Calculated properties

At the HSE06 level, rhombohedral Ni3Mg5O8 in R-3m (moments aligned ↑↑↓) shows a net magnetic moment μ of 0.12 μ_B/atom.
At the optB86b-vdW level, Nb2Ni in Cmmm (Cmmm order) shows a mean density of states in a window of roughly ±0.4 eV centred on E_F of 1.106 states/eV per atom.
At the PBEsol level, trigonal Bi4TiZr3 in P3m1 shows a mean density of states in a window of roughly ±0.2 eV centred on E_F of 0.549 states/eV per atom, a modulus of rigidity (Hill average) of 37.64 GPa, a modulus of elasticity (Hill average) of 99.01 GPa, an elastic stiffness c11 of 112.8 GPa, an elastic stiffness c12 of 70.37 GPa and an elastic stiffness c13 of 79.42 GPa.
According to HSEsol, tetragonal MoTi2Ge2 in P4/mbm has a min. optical phonon freq. at Γ (imag. as negative) of 63.05 cm-1.
At the HSE06 level, tetragonal CaSnO3 (calcium metastannate) in P4/mbm shows a calculated min. direct gap of 4.110 eV and a median ħω of optical transitions of 10.32 eV.
According to LDA, orthorhombic SnCdCs2TeSe3 in Cmm2 (remark: doubtful: it includes the strain energy of another functional's geometry) has a ΔE relative to the Cm configuration of -0.990 meV/atom.
According to SevenNet-0 (machine-learned potential), trigonal Sn7In2 in P-31m has a volume of 27.9 A^3/atom.
In experiments on In5P2As3 (alloy, F-43m), the band gap is 0.79 eV (film, 77 K, photoluminescence). At the revPBE0 level, tetragonal In5P2As3 in I-4m2 (under biaxial strain of +1.6% in the (110) plane) (remark: doubtful: the k-mesh, or the interpolation on it, may be too coarse) shows a calculated energy band gap of 1.20 eV.